Simulation summary

formula & space group & case & experimental value & method & remark & result \\
\hline
RbNa2F3 & Immm & - & - & DFT-r2SCAN & - & mean electronic relative permittivity 1.908; long-wavelength refractive index (mean over directions) 1.381 \\
I$_3$BrCl$_4$ & No. 6 & - & - & PET-OMat-S+D3(BJ) (machine-learned potential) & - & shear modulus (Hill average) 4.44 GPa; Young's modulus (Hill average) 11.47 GPa; highest zone-centre vibration of the computed cell 297.4 cm⁻¹; energy of mixing from ICl and BrCl in the Cm structure 13.48 meV/atom; Poisson's ratio (Hill average) 0.294 \\
SnCdSeTe & Pmn21 & - & - & rVV10 & - & lowest optical phonon at the zone centre (negative if imaginary) 15.31 cm⁻¹ \\
KRbO & No. 216 & - & - & DFT-PBEsol & - & refractive index at 193 nm 1.577; extinction coefficient at 193 nm 0.885; long-wavelength refractive index (mean over directions) 1.844; birefringence (extraordinary less ordinary index) 0.000 \\
VAu$_3$Se$_4$ & No. 215 & +1.5% biaxial (110) strain at constant perpendicular cell length & - & DFT-PBEsol & - & calculated smallest direct gap 0.703 eV \\
Cd$_2$Sn$_2$Se$_3$Te & No. 6 & in the Zn$_2$Cd$_2$Se$_3$Te lattice & - & AM05 & - & density of states within about 0.2 eV of the Fermi level 0.070 states/eV per atom \\
AlTaO4 & F-43m & on the lattice of AlVO4 & - & DFT-HSE06 & - & mean distance to the nearest neighbour 1.674 Å; mean distance from the Ta site to its 4 nearest neighbours 1.778 Å \\
Al3GaC2O2 & Fmm2 & +0.8% uniaxial strain along [010] & - & DFT-PBEsol & - & volume 11.5 Å³/atom \\
BiHgRbBr$_3$Cl$_3$ & No. 1 & - & - & r2SCAN+D4 & - & mean electronic relative permittivity 3.232; long-wavelength refractive index (mean over directions) 1.798 \\
Sn$_3$Pb$_3$S$_4$Se$_2$ & No. 156 & - & - & DFT-PBEsol & - & lattice constant a 4.160 Å; lattice constant c 20.41 Å; density 6.862 g/cm³; mean distance to the nearest neighbour 2.919 Å \\
Zn$_2$CdMgSe$_2$S$_2$ & No. 5 & -0.75% biaxial strain parallel to (001) & - & DFT-r2SCAN & - & energy relative to the unstrained cell 0.687 meV/atom; mean in-plane stress, positive in tension -0.634 GPa \\
Nowotny–Juza lithium zinc nitride & - & - & band gap 1.98 eV (photoacoustic spectroscopy) & HSE06@PBE & - & calculated smallest direct gap 1.923 eV \\
AlGa$_2$InN$_2$As$_2$ & No. 6 & in the InGa$_2$AlN$_2$P$_2$ lattice & - & DFT-r2SCAN & - & density of states within about 0.2 eV of the Fermi level 0.098 states/eV per atom \\
Sc$_4$MgC$_2$S & No. 187 & - & - & PET-OMat-S (machine-learned potential) & - & volume 17.6 Å³/atom \\
Al$_5$InN$_4$P$_2$ & No. 146 & - & - & DFT-PBEsol & - & hole mass (harmonic mean over directions) 0.739 m_e; shear modulus (Hill average) 48.20 GPa; Young's modulus (Hill average) 126.4 GPa; elastic constant C11 217.3 GPa; elastic constant C12 90.00 GPa \\
PtSn$_2$S$_4$Se$_2$ & No. 12 & +1% biaxial (100) strain at constant perpendicular cell length & - & PET-OMat-S+D3(BJ) (machine-learned potential) & without LO-TO splitting & highest zone-center phonon frequency 321 cm-1 \\
Tl$_4$Rb$_3$KS$_4$ & No. 156 & - & - & DFT-r2SCAN & - & mean electronic relative permittivity 5.069; long-wavelength refractive index (mean over directions) 2.252 \\
Cs2H2FBr3 & Fmm2 & on the lattice of Cs2H2FCl3 & - & DFT-PBEsol & - & calculated smallest direct gap 4.165 eV \\
TaVGe & P4/nmm & - & - & DFT-r2SCAN & - & lattice constant a 3.587 Å; lattice constant c 7.068 Å; density 11.12 g/cm³; mean distance to the nearest neighbour 2.578 Å \\
titanium mononitride & - & -1% biaxial strain parallel to (111) & - & DFT-HSE06 & - & lowest optical phonon at the zone centre (negative if imaginary) 561.6 cm⁻¹ \\
Sc$_2$SiGeSe$_6$ & No. 146 & -3% biaxial strain parallel to (0001) & - & MACE-MPA-0+D3(BJ) (machine-learned potential) & - & energy relative to the unstrained cell 16.14 meV/atom; mean in-plane stress, positive in tension -3.853 GPa \\
ZnCdMg$_2$Te$_4$ & No. 115 & external pressure of 6 GPa & - & DFT-r2SCAN & - & lattice constant a 4.346 Å; lattice constant c 12.39 Å; density 5.228 g/cm³; mean distance to the nearest neighbour 2.650 Å; shortest distance from Cd to its first shell of neighbours 2.730 Å; longest distance from Cd to its first shell of neighbours 2.730 Å \\
ScLiTe$_2$ & No. 164 & - & - & DFT-HSE06 & - & calculated smallest direct gap 2.077 eV; hole mass (harmonic mean over directions) 0.282 m_e; shear modulus (Hill average) 25.65 GPa; Young's modulus (Hill average) 62.62 GPa; elastic constant C11 82.34 GPa; elastic constant C12 25.59 GPa \\
Zn$_2$Mg$_2$La & No. 12 & - & - & DFT-PBEsol & - & volume 22.9 Å³/atom \\